Relaxed structures from a DFT study of Re on Nb's site in LiNbO3 (R3c)

They can include metastable forms and reference structures, such as a clean host or a free molecule. Learned potentials proposed many of the starting structures, and made any amorphous part.

A periodic cell (Li38Nb37O114Re, charge -1, atomic moments summing to 2.9 μB), relaxed in r2SCAN with forces of up to 0.10 eV/Å left:
190
Lattice="7.7065 10.3818 4.6279 12.8441 -1.4831 -4.6279 -5.1376 11.8649 -4.6279" pbc="T T T"
O 8.375 8.93 -7.623
O 6.117 10.531 -7.619
O 8.632 11.682 -7.619
Li 5.15 8.895 -6.918
Li 10.269 8.909 -6.908
Li 7.701 13.332 -6.908
Re 7.707 10.379 -6.361
Nb 10.276 5.93 -6.24
Nb 2.57 10.38 -6.24
Nb 10.277 14.827 -6.238
O 12.162 3.012 -5.369
O 9.282 4.56 -5.368
O 11.954 5.748 -5.371
O 6.808 5.753 -5.371
O 4.452 7.462 -5.373
O 9.598 7.451 -5.35
O 1.574 9.016 -5.372
O 11.86 9.023 -5.375
O -0.898 10.205 -5.374
O 1.881 11.927 -5.369
O 12.161 11.915 -5.371
O 4.151 13.469 -5.372
O 6.809 14.657 -5.372
O 11.961 14.653 -5.368
O 9.595 16.372 -5.368
O 11.86 17.922 -5.368
O 6.696 9.032 -5.327
O 4.226 10.211 -5.35
O 9.373 10.178 -5.319
O 7.048 11.924 -5.32
O 9.3 13.479 -5.35
Li 5.164 11.85 -4.65
Li 10.28 2.969 -4.621
Li 2.587 7.425 -4.619
Li 7.708 7.442 -4.646
Li 12.826 7.424 -4.619
Li 10.252 11.848 -4.647
Li 0.002 11.857 -4.624
Li 7.709 16.29 -4.618
Li 12.84 16.314 -4.621
Nb 5.219 8.897 -3.966
Nb 10.235 8.966 -3.963
Nb 7.667 13.275 -3.963
Nb 10.265 0.002 -3.922
Nb 7.708 4.456 -3.932
Nb 12.871 4.453 -3.941
Nb -0.007 8.87 -3.943
Nb 2.577 13.338 -3.933
Nb 12.835 13.341 -3.932
Nb -2.56 13.352 -3.923
Nb 10.256 17.813 -3.941
Nb 15.416 17.784 -3.923
O 8.583 -0.171 -3.052
O 10.961 1.538 -3.052
O 3.562 3.075 -3.052
O 8.697 3.088 -3.058
O 13.847 3.079 -3.057
O 6.029 4.269 -3.056
O 11.183 4.267 -3.06
O 8.395 5.987 -3.05
O 13.534 5.99 -3.056
O 0.993 7.527 -3.06
O 11.29 7.561 -3.061
O -1.686 8.713 -3.061
O 3.474 8.686 -3.063
O 0.675 10.426 -3.064
O 16.104 10.441 -3.05
O -1.578 11.983 -3.055
O 3.557 11.978 -3.051
O 13.837 11.983 -3.054
O 0.896 13.17 -3.062
O 16.304 13.171 -3.051
O -1.87 14.896 -3.052
O 3.254 14.886 -3.057
O 8.358 14.892 -3.062
O 13.525 14.882 -3.058
O 0.992 16.428 -3.052
O 11.262 16.446 -3.061
O 16.408 16.415 -3.054
O 3.455 17.621 -3.051
O 8.593 17.622 -3.058
O 13.739 17.619 -3.054
O 10.961 19.347 -3.057
O 5.827 1.539 -3.049
O 3.263 5.965 -3.044
O 6.136 7.511 -3.031
O 8.599 8.714 -3.029
O 13.752 8.739 -3.044
O 5.82 10.443 -3.034
O 10.978 10.457 -3.033
O 8.705 11.986 -3.028
O 6.005 13.176 -3.034
O 11.167 13.176 -3.048
O 6.107 16.433 -3.046
Li 7.707 1.487 -2.311
Li 0.016 5.93 -2.308
Li 5.146 5.928 -2.306
Li 15.406 5.943 -2.307
Li 10.29 5.957 -2.344
Li 2.586 10.354 -2.346
Li 7.707 10.38 -2.332
Li 12.843 10.388 -2.305
Li 0.006 14.827 -2.311
Li 5.133 14.822 -2.307
Li 10.246 14.828 -2.342
Li 15.41 14.825 -2.311
Li 7.701 19.265 -2.309
Nb -0.002 2.957 -1.613
Nb 5.142 2.964 -1.614
Nb 10.279 2.978 -1.621
Nb 2.603 7.448 -1.64
Nb 7.706 7.413 -1.61
Nb 12.799 7.424 -1.638
Nb 17.99 7.412 -1.612
Nb 0.014 11.855 -1.623
Nb 5.14 11.864 -1.611
Nb 10.278 11.861 -1.609
Nb 15.412 11.864 -1.614
Nb 2.57 16.308 -1.615
Nb 7.721 16.265 -1.639
Nb 12.831 16.305 -1.621
Nb 5.135 20.767 -1.613
O 7.04 17.839 -0.751
O 1.873 0.053 -0.725
O 4.151 1.599 -0.738
O 1.674 2.778 -0.728
O 6.818 2.792 -0.744
O 4.461 4.507 -0.736
O 9.582 4.511 -0.742
O 6.725 6.043 -0.727
O 11.844 6.049 -0.74
O 1.581 6.072 -0.75
O 4.26 7.238 -0.733
O 9.385 7.242 -0.737
O 14.502 7.228 -0.749
O 1.89 8.964 -0.741
O 7.019 8.957 -0.734
O 12.151 8.965 -0.731
O 17.309 8.955 -0.725
O 4.152 10.496 -0.739
O 9.285 10.497 -0.733
O 14.417 10.504 -0.736
O 19.568 10.49 -0.724
O 1.687 11.692 -0.743
O 6.819 11.69 -0.734
O 11.955 11.698 -0.728
O 17.09 11.691 -0.736
O 4.444 13.399 -0.73
O 9.586 13.402 -0.737
O 14.724 13.402 -0.741
O 1.581 14.945 -0.742
O 6.711 14.934 -0.734
O 11.852 14.937 -0.742
O 4.247 16.127 -0.74
O 9.389 16.126 -0.741
O 1.882 17.849 -0.737
O 4.141 19.406 -0.728
O 1.683 20.596 -0.726
Li 7.705 4.444 0.005
Li 2.573 4.464 -0.006
Li 5.141 8.9 0.001
Li 10.271 8.898 0.001
Li 15.399 8.891 -0.004
Li 2.57 13.349 0.005
Li 7.709 13.341 0.001
Li 12.848 13.345 0.006
Li 5.151 17.782 -0.007
Nb 5.143 5.933 0.704
Nb 10.271 5.93 0.698
Nb 2.573 10.383 0.698
Nb 7.707 10.379 0.698
Nb 12.839 10.381 0.704
Nb 5.139 14.822 0.703
Nb 10.277 14.823 0.699
O 3.471 5.767 1.578
O 5.836 7.474 1.583
O 10.951 7.476 1.575
O 3.572 9.023 1.576
O 8.691 9.014 1.577
O 13.821 9.016 1.575
O 6.033 10.211 1.579
O 11.158 10.212 1.581
O 8.398 11.913 1.579
O 6.128 13.452 1.58
O 8.599 14.639 1.575
O 5.831 16.354 1.576
Li 7.709 7.412 2.322
Li 5.138 11.862 2.324
Li 10.276 11.864 2.323
Li 7.708 10.381 4.606

A periodic cell (Li38Nb37O114Re, charge +1, atomic moments summing to 1 μB), relaxed in r2SCAN with forces of up to 0.10 eV/Å left:
190
Lattice="7.7065 10.3818 4.6279 12.8441 -1.4831 -4.6279 -5.1376 11.8649 -4.6279" pbc="T T T"
O 8.346 8.952 -7.607
O 6.21 10.534 -7.621
O 8.59 11.674 -7.634
Li 10.289 8.86 -6.979
Li 5.14 8.898 -6.944
Li 7.721 13.365 -6.933
Re 7.709 10.398 -6.318
Nb 10.28 5.93 -6.24
Nb 2.565 10.378 -6.236
Nb 10.28 14.836 -6.234
O 12.16 3.027 -5.359
O 9.282 4.578 -5.358
O 6.821 5.754 -5.359
O 11.949 5.763 -5.353
O 4.48 7.486 -5.366
O 9.597 7.508 -5.391
O 1.58 9.016 -5.358
O 11.809 9.04 -5.371
O 6.735 9.099 -5.395
O -0.89 10.205 -5.359
O 4.248 10.203 -5.365
O 9.246 10.26 -5.425
O 1.887 11.921 -5.361
O 7.019 11.854 -5.366
O 12.154 11.93 -5.361
O 4.14 13.464 -5.359
O 9.273 13.466 -5.374
O 6.81 14.633 -5.364
O 11.953 14.651 -5.355
O 9.595 16.372 -5.355
O 11.857 17.913 -5.356
Li 10.277 2.979 -4.619
Li 2.58 7.412 -4.621
Li 7.718 7.423 -4.639
Li 12.849 7.425 -4.625
Li 0.001 11.864 -4.619
Li 5.13 11.855 -4.611
Li 10.288 11.917 -4.597
Li 7.707 16.305 -4.616
Li 12.844 16.309 -4.616
Nb 10.273 0.032 -3.941
Nb 7.706 4.45 -3.919
Nb 12.845 4.452 -3.919
Nb 10.304 8.843 -3.905
Nb 0.007 8.896 -3.925
Nb 5.129 8.912 -3.92
Nb 2.567 13.347 -3.921
Nb 7.701 13.348 -3.932
Nb -2.56 13.356 -3.93
Nb 12.852 13.352 -3.92
Nb 10.285 17.788 -3.912
Nb 15.402 17.782 -3.924
O 8.398 5.99 -3.052
O 6.143 7.547 -3.075
O -1.676 8.712 -3.058
O 8.59 8.726 -3.089
O 10.944 10.434 -3.086
O 8.708 11.975 -3.08
O 6.025 13.162 -3.057
O 11.172 13.167 -3.053
O 8.622 -0.186 -3.041
O 5.818 1.538 -3.046
O 10.972 1.535 -3.037
O 3.56 3.084 -3.044
O 8.705 3.083 -3.047
O 13.84 3.092 -3.046
O 6.032 4.269 -3.044
O 11.169 4.263 -3.042
O 3.254 5.99 -3.047
O 13.527 5.991 -3.038
O 0.996 7.538 -3.044
O 11.258 7.508 -3.028
O 3.461 8.73 -3.045
O 13.73 8.71 -3.048
O 0.672 10.441 -3.041
O 5.817 10.446 -3.041
O 16.099 10.434 -3.035
O -1.602 11.986 -3.035
O 3.554 11.987 -3.042
O 13.842 11.983 -3.04
O 0.883 13.166 -3.047
O 16.31 13.164 -3.04
O -1.885 14.891 -3.044
O 3.25 14.888 -3.045
O 8.388 14.87 -3.044
O 13.535 14.889 -3.042
O 0.995 16.439 -3.048
O 6.133 16.435 -3.046
O 11.273 16.426 -3.039
O 16.404 16.435 -3.044
O 3.464 17.62 -3.04
O 8.606 17.611 -3.043
O 13.728 17.622 -3.048
O 10.968 19.335 -3.042
Li 7.705 1.48 -2.305
Li 0.004 5.935 -2.303
Li 5.142 5.941 -2.313
Li 10.272 5.912 -2.287
Li 15.418 5.93 -2.301
Li 2.563 10.385 -2.298
Li 7.708 10.384 -2.333
Li 12.838 10.375 -2.315
Li 0.003 14.837 -2.305
Li 5.14 14.829 -2.306
Li 10.277 14.824 -2.302
Li 15.418 14.827 -2.301
Li 7.71 19.277 -2.306
Nb -0.001 2.973 -1.614
Nb 5.137 2.969 -1.609
Nb 10.264 2.968 -1.603
Nb 2.57 7.416 -1.606
Nb 7.708 7.422 -1.618
Nb 12.87 7.407 -1.587
Nb 17.987 7.406 -1.608
Nb 0.001 11.878 -1.611
Nb 5.139 11.868 -1.604
Nb 10.271 11.859 -1.617
Nb 15.407 11.862 -1.611
Nb 2.572 16.311 -1.609
Nb 7.707 16.313 -1.605
Nb 12.848 16.309 -1.603
Nb 5.142 20.766 -1.609
O 1.882 0.061 -0.73
O 4.139 1.605 -0.721
O 1.666 2.786 -0.719
O 6.81 2.788 -0.732
O 4.456 4.508 -0.733
O 9.59 4.505 -0.727
O 1.575 6.058 -0.73
O 6.716 6.061 -0.743
O 11.859 6.051 -0.725
O 4.247 7.241 -0.733
O 9.383 7.237 -0.737
O 14.536 7.241 -0.72
O 17.322 8.947 -0.709
O 1.888 8.958 -0.729
O 7.026 8.96 -0.743
O 12.164 8.95 -0.736
O 4.141 10.511 -0.726
O 9.283 10.497 -0.743
O 14.428 10.499 -0.729
O 19.565 10.498 -0.73
O 1.661 11.686 -0.72
O 6.815 11.69 -0.732
O 11.952 11.674 -0.746
O 17.097 11.683 -0.715
O 4.454 13.411 -0.73
O 9.595 13.396 -0.737
O 14.734 13.402 -0.731
O 1.577 14.949 -0.732
O 6.713 14.952 -0.728
O 11.855 14.951 -0.727
O 4.244 16.138 -0.727
O 9.384 16.131 -0.732
O 1.886 17.853 -0.725
O 7.027 17.853 -0.732
O 4.144 19.418 -0.712
O 1.684 20.589 -0.722
Li 2.568 4.454 0.01
Li 7.703 4.454 0.009
Li 5.14 8.903 0.007
Li 10.277 8.898 0.007
Li 15.428 8.898 0.018
Li 2.572 13.346 0.012
Li 7.709 13.348 0.008
Li 12.843 13.34 0.007
Li 5.141 17.801 0.008
Nb 5.141 5.936 0.703
Nb 10.277 5.935 0.711
Nb 2.571 10.378 0.712
Nb 7.709 10.38 0.702
Nb 12.842 10.38 0.704
Nb 5.139 14.829 0.706
Nb 10.277 14.831 0.707
O 3.466 5.754 1.583
O 5.826 7.473 1.585
O 10.96 7.474 1.587
O 3.562 9.021 1.593
O 8.704 9.021 1.582
O 13.843 9.02 1.581
O 6.035 10.196 1.583
O 11.169 10.203 1.581
O 8.388 11.921 1.582
O 6.13 13.468 1.586
O 8.601 14.651 1.585
O 5.82 16.373 1.591
Li 7.712 7.419 2.325
Li 5.145 11.857 2.321
Li 10.272 11.863 2.321
Li 7.717 10.383 4.572

A periodic cell (Li16Nb15O48Re, charge +2), relaxed in HSE06 with forces of up to 0.15 eV/Å left:
80
Lattice="-5.1376 -8.8986 0 -10.2753 0 0 -5.1376 -2.9662 -9.2559" pbc="T T T"
Nb -17.96 -10.39 -8.551
Nb -10.273 -5.93 -8.562
Nb -12.838 -10.361 -8.549
Nb -15.427 -5.935 -8.547
O -14.452 -10.621 -7.656
O -17.376 -8.877 -7.651
O -14.411 -7.211 -7.652
O -9.252 -7.221 -7.672
O -11.903 -6.182 -7.675
O -9.671 -4.404 -7.67
O -9.368 -10.668 -7.618
O -12.199 -8.882 -7.636
O -6.761 -6.133 -7.641
O -14.816 -4.36 -7.615
O -11.868 -2.793 -7.636
O -6.641 -2.787 -7.613
Li -10.242 -8.838 -7.002
Li -12.798 -4.509 -7
Li -7.772 -4.456 -7.001
Li -15.409 -8.9 -6.93
Re -5.138 -2.961 -6.315
Nb -12.844 -7.417 -6.225
Nb -7.706 -7.41 -6.226
Nb -10.28 -2.962 -6.226
O -10.9 -10.462 -5.442
O -16.036 -10.344 -5.356
O -13.852 -8.715 -5.355
O -8.75 -8.715 -5.363
O -13.451 -5.867 -5.361
O -6.04 -4.208 -5.448
O -8.635 -3.215 -5.352
O -13.896 -3.128 -5.43
O -11.208 -7.66 -5.332
O -16.359 -7.635 -5.347
O -8.313 -5.869 -5.342
O -11.315 -4.264 -5.343
Li -10.276 -5.927 -4.7
Li -7.68 -10.318 -4.608
Li -15.373 -5.98 -4.608
Li -7.773 -1.489 -4.605
Nb -15.411 -8.897 -3.91
Nb -10.24 -8.824 -3.88
Nb -12.797 -4.509 -3.879
Nb -7.784 -4.456 -3.877
O -11.893 -9.131 -3.071
O -6.707 -5.742 -3.066
O -4.203 -4.672 -3.078
O -12.227 -2.937 -3.064
O -7.076 -2.931 -3.075
O -4.134 -1.305 -3.074
O -6.773 -9.122 -3.042
O -14.782 -7.375 -3.036
O -9.616 -7.358 -2.974
O -11.841 -5.791 -2.977
O -9.374 -4.653 -2.98
O -9.27 -1.308 -3.038
Li -5.136 -2.967 -2.369
Li -12.874 -7.458 -2.334
Li -7.655 -7.429 -2.332
Li -10.291 -2.918 -2.33
Nb -5.14 -5.919 -1.608
Nb -7.699 -1.486 -1.608
Nb -2.579 -1.487 -1.609
Nb -10.277 -5.928 -1.524
O -13.464 -8.853 -0.734
O -8.319 -8.866 -0.707
O -11.269 -7.255 -0.667
O -6.155 -7.233 -0.73
O -13.803 -6.16 -0.694
O -8.643 -6.127 -0.657
O -10.928 -4.415 -0.668
O -5.774 -4.405 -0.739
O -8.716 -2.771 -0.706
O -3.578 -2.796 -0.739
O -11.216 -1.709 -0.722
O -6.072 -1.698 -0.73
Li -15.409 -8.896 -0.133
Li -7.687 -4.404 -0.003
Li -2.614 -4.449 -0.003
Li -5.107 -0.036 -0.006

A periodic cell (Li16Nb15O48Re, charge +1, net moment 1 μB), relaxed in HSE06 with forces of up to 0.14 eV/Å left:
80
Lattice="-5.1376 -8.8986 0 -10.2753 0 0 -5.1376 -2.9662 -9.2559" pbc="T T T"
Nb -12.835 -10.353 -8.552
Nb -17.98 -10.374 -8.543
Nb -15.423 -5.935 -8.541
Nb -10.267 -5.931 -8.549
O -14.449 -10.617 -7.659
O -17.357 -8.859 -7.657
O -14.411 -7.233 -7.659
O -9.273 -7.234 -7.663
O -11.91 -6.167 -7.676
O -6.781 -6.145 -7.671
O -9.657 -4.409 -7.656
O -9.356 -10.603 -7.624
O -12.205 -8.871 -7.643
O -14.828 -4.411 -7.595
O -11.865 -2.784 -7.647
O -6.625 -2.769 -7.611
Li -10.26 -8.87 -6.953
Li -12.816 -4.498 -7.002
Li -7.717 -4.457 -6.961
Li -15.413 -8.897 -6.941
Re -5.138 -2.943 -6.303
Nb -12.85 -7.406 -6.226
Nb -7.702 -7.41 -6.227
Nb -10.287 -2.957 -6.225
O -10.927 -10.386 -5.357
O -16.047 -10.333 -5.358
O -13.85 -8.712 -5.351
O -8.724 -8.71 -5.351
O -13.47 -5.859 -5.365
O -8.32 -5.874 -5.353
O -6.144 -4.192 -5.372
O -13.905 -3.127 -5.417
O -16.351 -7.622 -5.345
O -11.22 -7.629 -5.336
O -11.326 -4.261 -5.349
O -8.669 -3.185 -5.331
Li -10.25 -5.934 -4.681
Li -7.685 -10.315 -4.603
Li -15.407 -5.919 -4.65
Li -7.719 -1.493 -4.624
Nb -15.405 -8.89 -3.91
Nb -10.28 -8.891 -3.916
Nb -12.807 -4.503 -3.888
Nb -7.721 -4.44 -3.905
O -6.701 -5.75 -3.05
O -4.206 -4.663 -3.07
O -12.225 -2.936 -3.065
O -4.132 -1.309 -3.055
O -11.915 -9.119 -3.04
O -6.771 -9.118 -3.04
O -14.776 -7.373 -3.032
O -9.649 -7.389 -3.007
O -11.857 -5.785 -2.99
O -9.353 -4.678 -3.021
O -7.093 -2.928 -3.017
O -9.28 -1.303 -3.028
Li -7.685 -7.43 -2.358
Li -5.139 -2.966 -2.362
Li -12.863 -7.451 -2.314
Li -10.274 -2.953 -2.341
Nb -10.259 -5.94 -1.57
Nb -5.14 -5.92 -1.607
Nb -7.701 -1.478 -1.596
Nb -2.574 -1.486 -1.605
O -8.318 -8.869 -0.702
O -13.477 -8.846 -0.72
O -11.269 -7.241 -0.687
O -6.141 -7.238 -0.722
O -13.792 -6.144 -0.707
O -8.627 -6.145 -0.678
O -10.904 -4.424 -0.704
O -5.774 -4.406 -0.734
O -8.718 -2.768 -0.696
O -3.576 -2.795 -0.732
O -11.215 -1.706 -0.72
O -6.075 -1.688 -0.714
Li -15.402 -8.894 -0.099
Li -7.697 -4.406 -0.01
Li -2.581 -4.45 -0.006
Li -5.118 -0.014 -0.009

A periodic cell (Li16Nb15O48Re, net moment 2 μB), relaxed in HSE06 with forces of up to 0.11 eV/Å left:
80
Lattice="-5.1376 -8.8986 0 -10.2753 0 0 -5.1376 -2.9662 -9.2559" pbc="T T T"
Nb -17.958 -10.369 -8.559
Nb -12.841 -10.374 -8.551
Nb -15.426 -5.936 -8.548
Nb -10.269 -5.928 -8.54
O -14.467 -10.608 -7.665
O -12.21 -8.873 -7.653
O -17.334 -8.847 -7.667
O -14.417 -7.232 -7.661
O -9.28 -7.245 -7.665
O -11.912 -6.155 -7.668
O -6.785 -6.148 -7.673
O -9.636 -4.419 -7.653
O -11.834 -2.79 -7.68
O -9.3 -10.588 -7.621
O -14.841 -4.402 -7.606
O -6.672 -2.783 -7.625
Li -15.409 -8.906 -6.955
Li -10.259 -8.891 -6.961
Li -12.837 -4.451 -6.966
Li -7.702 -4.46 -6.941
Re -5.13 -2.93 -6.322
Nb -12.847 -7.415 -6.227
Nb -7.703 -7.421 -6.23
Nb -10.284 -2.961 -6.226
O -16.055 -10.335 -5.36
O -13.851 -8.728 -5.354
O -8.716 -8.728 -5.358
O -13.483 -5.898 -5.352
O -8.338 -5.9 -5.357
O -11.309 -4.269 -5.362
O -13.84 -3.199 -5.362
O -10.919 -10.389 -5.349
O -16.35 -7.621 -5.342
O -11.217 -7.637 -5.344
O -6.168 -4.243 -5.274
O -8.673 -3.174 -5.327
Li -7.714 -10.377 -4.659
Li -5.133 -5.901 -4.654
Li -10.254 -5.917 -4.649
Li -7.716 -1.504 -4.636
Nb -15.411 -8.893 -3.912
Nb -10.28 -8.909 -3.927
Nb -12.852 -4.454 -3.919
Nb -7.633 -4.452 -3.949
O -11.917 -9.122 -3.041
O -6.777 -9.116 -3.041
O -14.774 -7.385 -3.026
O -9.646 -7.407 -3.025
O -11.854 -5.755 -3.032
O -6.704 -5.782 -3.012
O -9.334 -4.7 -3.043
O -4.205 -4.677 -3.027
O -12.218 -2.928 -3.048
O -7.101 -2.929 -2.996
O -9.287 -1.309 -3.027
O -4.139 -1.319 -3.047
Li -7.702 -7.43 -2.354
Li -10.252 -2.988 -2.382
Li -5.141 -2.975 -2.351
Li -12.831 -7.419 -2.33
Nb -10.247 -5.903 -1.626
Nb -5.146 -5.929 -1.598
Nb -7.701 -1.479 -1.599
Nb -2.571 -1.486 -1.608
O -8.332 -8.866 -0.716
O -13.477 -8.846 -0.723
O -6.133 -7.254 -0.71
O -11.271 -7.22 -0.735
O -13.789 -6.142 -0.703
O -8.636 -6.148 -0.696
O -10.901 -4.402 -0.719
O -5.777 -4.411 -0.722
O -8.717 -2.765 -0.69
O -3.575 -2.795 -0.728
O -11.219 -1.69 -0.712
O -6.075 -1.689 -0.71
Li -15.402 -8.89 -0.09
Li -10.274 -8.881 -0.025
Li -12.841 -4.454 -0.02
Li -7.702 -4.423 -0.018

A periodic cell (Li16Nb15O48Re, charge -1, net moment 3 μB), relaxed in HSE06 with forces of up to 0.15 eV/Å left:
80
Lattice="-5.1376 -8.8986 0 -10.2753 0 0 -5.1376 -2.9662 -9.2559" pbc="T T T"
Nb -17.957 -10.377 -8.566
Nb -12.858 -10.363 -8.559
Nb -15.413 -5.956 -8.559
Nb -10.273 -5.93 -8.531
O -14.495 -10.594 -7.674
O -17.339 -8.85 -7.666
O -12.21 -8.857 -7.671
O -14.412 -7.262 -7.667
O -9.289 -7.251 -7.657
O -6.781 -6.153 -7.679
O -11.915 -6.141 -7.664
O -9.628 -4.418 -7.656
O -11.834 -2.794 -7.676
O -9.3 -10.603 -7.635
O -14.806 -4.452 -7.616
O -6.729 -2.758 -7.625
Li -15.412 -8.908 -6.965
Li -7.693 -4.46 -6.955
Li -10.275 -8.918 -6.934
Li -12.846 -4.434 -6.926
Re -5.137 -2.963 -6.365
Nb -12.85 -7.415 -6.221
Nb -7.699 -7.417 -6.229
Nb -10.274 -2.96 -6.225
O -16.059 -10.338 -5.353
O -8.339 -5.895 -5.361
O -11.271 -4.278 -5.361
O -10.881 -10.31 -5.297
O -13.847 -8.74 -5.35
O -8.689 -8.718 -5.344
O -16.341 -7.619 -5.342
O -11.219 -7.618 -5.349
O -13.491 -5.915 -5.344
O -6.174 -4.255 -5.278
O -13.765 -3.215 -5.291
O -8.659 -3.158 -5.335
Li -7.676 -1.501 -4.663
Li -2.593 -1.494 -4.656
Li -10.269 -5.931 -4.63
Li -5.126 -5.898 -4.648
Nb -10.31 -8.966 -3.954
Nb -7.627 -4.451 -3.959
Nb -12.881 -4.38 -3.953
Nb -15.411 -8.896 -3.909
O -9.323 -4.678 -3.053
O -11.935 -9.113 -3.016
O -6.772 -9.105 -3.032
O -14.771 -7.388 -3.024
O -9.662 -7.395 -3.049
O -6.703 -5.782 -3.011
O -11.851 -5.732 -3.048
O -4.207 -4.68 -3.012
O -12.194 -2.912 -3.012
O -7.091 -2.924 -2.998
O -9.294 -1.314 -3.022
O -4.13 -1.307 -3.008
Li -12.82 -7.388 -2.354
Li -7.741 -7.424 -2.358
Li -10.252 -2.999 -2.368
Li -5.136 -2.972 -2.351
Nb -10.275 -5.927 -1.687
Nb -5.146 -5.929 -1.599
Nb -7.699 -1.476 -1.604
Nb -2.568 -1.486 -1.596
O -13.487 -8.857 -0.713
O -8.339 -8.865 -0.711
O -6.136 -7.252 -0.713
O -11.289 -7.227 -0.74
O -8.653 -6.156 -0.727
O -13.794 -6.142 -0.698
O -10.895 -4.411 -0.734
O -5.781 -4.411 -0.717
O -8.713 -2.778 -0.702
O -3.57 -2.798 -0.715
O -11.213 -1.679 -0.702
O -6.076 -1.69 -0.706
Li -15.411 -8.895 -0.076
Li -10.277 -8.87 -0.028
Li -12.823 -4.458 -0.03
Li -7.717 -4.449 -0.027

A periodic cell (Li16Nb15O48Re, charge -2, net moment 2 μB), relaxed in HSE06 with forces of up to 0.13 eV/Å left:
80
Lattice="-5.1376 -8.8986 0 -10.2753 0 0 -5.1376 -2.9662 -9.2559" pbc="T T T"
Nb -17.961 -10.415 -8.612
Nb -12.857 -10.355 -8.559
Nb -15.387 -5.981 -8.601
Nb -10.277 -5.924 -8.531
O -14.492 -10.588 -7.667
O -12.195 -8.859 -7.665
O -14.397 -7.282 -7.663
O -9.305 -7.25 -7.659
O -6.795 -6.152 -7.658
O -11.917 -6.131 -7.66
O -9.618 -4.419 -7.653
O -11.819 -2.811 -7.676
O -9.296 -10.617 -7.635
O -17.374 -8.862 -7.63
O -14.855 -4.477 -7.58
O -6.733 -2.753 -7.627
Li -15.432 -8.912 -6.981
Li -7.687 -4.467 -6.96
Li -10.255 -8.93 -6.933
Li -12.871 -4.43 -6.944
Re -5.128 -2.967 -6.387
Nb -7.658 -7.414 -6.287
Nb -12.86 -7.42 -6.224
Nb -10.287 -2.96 -6.228
O -16.067 -10.339 -5.351
O -11.268 -4.287 -5.357
O -10.88 -10.307 -5.292
O -13.841 -8.75 -5.344
O -8.703 -8.677 -5.32
O -16.325 -7.619 -5.343
O -11.225 -7.607 -5.35
O -13.498 -5.921 -5.338
O -8.342 -5.892 -5.347
O -13.757 -3.221 -5.297
O -8.666 -3.157 -5.34
O -6.175 -4.204 -5.237
Li -7.743 -10.371 -4.673
Li -7.671 -1.519 -4.658
Li -10.264 -5.944 -4.633
Li -5.129 -5.892 -4.645
Nb -10.286 -8.976 -3.999
Nb -7.635 -4.497 -4.003
Nb -12.88 -4.372 -3.953
Nb -15.414 -8.891 -3.908
O -11.926 -9.106 -3.014
O -6.774 -9.096 -3.03
O -14.76 -7.387 -3.023
O -9.678 -7.389 -3.014
O -6.691 -5.797 -3.011
O -11.859 -5.733 -3.048
O -9.339 -4.663 -3.026
O -4.207 -4.674 -3.011
O -12.187 -2.911 -3.012
O -7.132 -2.938 -2.966
O -9.305 -1.311 -3.023
O -4.118 -1.314 -3.015
Li -12.81 -7.397 -2.357
Li -7.756 -7.418 -2.359
Li -10.245 -2.996 -2.35
Li -5.155 -2.972 -2.36
Nb -10.251 -5.921 -1.715
Nb -7.656 -1.482 -1.66
Nb -5.153 -5.928 -1.598
Nb -2.576 -1.488 -1.596
O -8.346 -8.866 -0.707
O -13.479 -8.845 -0.712
O -6.126 -7.261 -0.709
O -11.282 -7.195 -0.704
O -8.633 -6.152 -0.725
O -13.798 -6.131 -0.701
O -10.906 -4.407 -0.72
O -5.789 -4.412 -0.716
O -3.566 -2.806 -0.714
O -8.719 -2.725 -0.655
O -11.224 -1.671 -0.706
O -6.052 -1.695 -0.711
Li -15.392 -8.91 -0.067
Li -10.288 -8.859 -0.028
Li -12.811 -4.467 -0.021
Li -7.725 -4.436 -0.039

A periodic cell (Li16Nb15O48Re, charge -3, net moment 1 μB), relaxed in HSE06 with forces of up to 0.17 eV/Å left:
80
Lattice="-5.1376 -8.8986 0 -10.2753 0 0 -5.1376 -2.9662 -9.2559" pbc="T T T"
Li -15.433 -11.822 -9.25
Nb -17.969 -10.384 -8.631
Nb -12.843 -10.351 -8.572
Nb -15.385 -5.983 -8.597
Nb -10.283 -5.935 -8.526
O -14.491 -10.584 -7.66
O -14.395 -7.283 -7.65
O -11.799 -2.824 -7.657
O -9.252 -10.651 -7.577
O -12.188 -8.853 -7.649
O -17.361 -8.846 -7.622
O -9.307 -7.257 -7.645
O -11.92 -6.122 -7.637
O -6.796 -6.145 -7.643
O -14.855 -4.481 -7.569
O -9.61 -4.432 -7.647
O -6.724 -2.751 -7.629
Li -15.428 -8.918 -6.981
Li -10.25 -8.949 -6.927
Li -12.873 -4.406 -6.928
Li -7.685 -4.448 -6.945
Re -5.137 -2.97 -6.389
Nb -7.654 -7.409 -6.282
Nb -10.305 -2.95 -6.254
Nb -12.857 -7.422 -6.219
O -16.074 -10.335 -5.337
O -10.878 -10.302 -5.285
O -13.834 -8.752 -5.33
O -8.696 -8.681 -5.308
O -16.322 -7.617 -5.332
O -11.219 -7.606 -5.336
O -13.499 -5.929 -5.323
O -8.355 -5.897 -5.338
O -11.265 -4.285 -5.336
O -13.771 -3.237 -5.259
O -8.664 -3.155 -5.347
O -6.178 -4.215 -5.223
Li -7.748 -10.379 -4.674
Li -7.671 -1.53 -4.664
Li -10.272 -5.935 -4.613
Li -5.133 -5.882 -4.621
Nb -10.283 -8.972 -3.993
Nb -7.652 -4.486 -4.014
Nb -12.858 -4.359 -3.961
Nb -15.416 -8.897 -3.901
O -11.924 -9.101 -3.004
O -6.775 -9.086 -3.014
O -14.762 -7.399 -3.012
O -9.665 -7.394 -3.006
O -11.842 -5.752 -3.03
O -6.694 -5.791 -3.017
O -9.339 -4.659 -3.011
O -4.179 -4.694 -2.981
O -12.177 -2.903 -2.994
O -7.13 -2.93 -2.965
O -9.307 -1.316 -3.012
O -4.119 -1.321 -3.006
Li -5.153 -2.983 -2.359
Li -12.814 -7.387 -2.339
Li -7.75 -7.397 -2.336
Li -10.244 -3.003 -2.34
Nb -10.264 -5.929 -1.714
Nb -7.652 -1.479 -1.653
Nb -5.163 -5.908 -1.618
Nb -2.576 -1.486 -1.587
O -8.357 -8.87 -0.699
O -13.48 -8.849 -0.704
O -6.139 -7.262 -0.698
O -11.261 -7.208 -0.689
O -8.62 -6.135 -0.726
O -10.913 -4.407 -0.706
O -5.789 -4.384 -0.703
O -3.552 -2.807 -0.698
O -11.219 -1.665 -0.694
O -6.048 -1.691 -0.702
O -13.819 -6.143 -0.644
O -8.714 -2.727 -0.642
Li -15.398 -8.894 -0.049
Li -12.815 -4.474 -0.014
Li -7.722 -4.445 -0.039
